Computed values

MACE-MPA-0 (machine-learned potential) run on Fe8Co7Ni [I4/mmm], neutral Co vacancy (site 2 of 4), 32-atom cell, from the pure elements finished: ΔEf = 1.7 eV
PBEsol run on open-framework Si (Si24) finished: a-axis lattice constant = 3.824 Å, b lattice parameter = 10.70 Å, c-axis lattice parameter = 12.66 Å; vs measured: a = 3.815, b = 10.684, c = 12.628 Å (single crystal, 100 K, single-crystal X-ray diffraction, on the paper's own axes)
PBEsol run on MnFeSi2 [#123], neutral iron-on-manganese antisite (FeMn), 32-site supercell finished: mean density of states in a window of roughly ±0.4 eV centred on EF = 0.694 states/eV per atom
r²SCAN run on hexagonal Ni3In, bismuth replacing nickel (BiNi), 1 out of 18 finished: cell spin magnetic moment = 0.000 μB, maximum atom-resolved spin moment = 0.000 μB
r²SCAN run on GeI2 [#166], nanosheet, 3-layer stack finished: ionization potential (IP) = 5.9 eV
PBEsol run on Mg2CdS2Se [Cmc21] finished: compression modulus = 55 GPa
r2SCAN+rVV10 run on PdNi3Se6 [#146], neutral native palladium interstitial (Pd_i), 30-site supercell finished: mean density of states in a window of roughly ±0.4 eV centred on EF = 0.562 states/eV per atom
HSE06 run on TiCuAl [#187], neutral copper-on-aluminum antisite (CuAl), 36-site supercell finished: mean density of states in a window of roughly ±0.4 eV centred on EF = 0.578 states/eV per atom
PBEsol run on R-phase BiFeO3, boron replacing iron (BFe), 1 out of 8 finished: cell spin magnetic moment = 5 μB, maximum atom-resolved spin moment = 3.555 μB
r²SCAN run on Ag2Al [#11] finished: mean density of states in a window of roughly ±0.2 eV centred on EF = 0.256 states/eV per atom
r²SCAN run on Au6Zn8Sn [#148], neutral native tin interstitial (Sn_i), 30-atom cell, μi = μi(pure element) finished: ΔEf = 0.7 eV
r²SCAN run on TiAgAl5 [#8] finished: computed VBM–CBM gap = 0.0 eV
HSE06 run on TaW5Mo6(001) [#71], 20.1-Å-thick slab (remark: doubtful) finished: mean density of states in a window of roughly ±0.2 eV centred on EF = 0.453 states/eV per atom
PBEsol run on MgCdZnSe3 [P3m1], (11-20) surface, 8.3 Å film finished: E_vac − E_CBM = 4.0 eV
r²SCAN run on BaAg2Al(10-10) [#194], 7.9-Å-thick slab finished: surface energy σ = 0.9 J/m2
DD-r2SCANH run on CaO2 [#15], yttrium replacing calcium (YCa), 12.5% Y doping finished: cell spin magnetic moment = 1 μB, maximum atom-resolved spin moment = 0.261 μB